Simulation summary

Formula; Space group; Case; Theory; Remark; Result; lab value
Fe2Co3; R-3m; (0001) surface, 8.1 Å film; HSE06; doubtful: it includes the strain energy of another functional's geometry; surface energy 2.56 J/m²; -
L12 Fe₃Pt; -; -; PBEsol+SOC; -; "density of states within about 0.4 eV of the Fermi level 1.255 states/eV per atom; largest spin moment on one atom 2.556 μB; largest orbital moment on one atom, in size 0.079 μB"; ordered moment 2.7 μB (for Fe)
Ti6Sn2O; Fm-3m; -; r²SCAN; -; volume 16.0 Å³ per atom; -
RhSn₂; I4/mcm, No. 140; (101)-oriented surface, 6.4 Å film; rev-vdW-DF2; -; density of states within about 0.2 eV of the Fermi level 0.505 states/eV per atom; -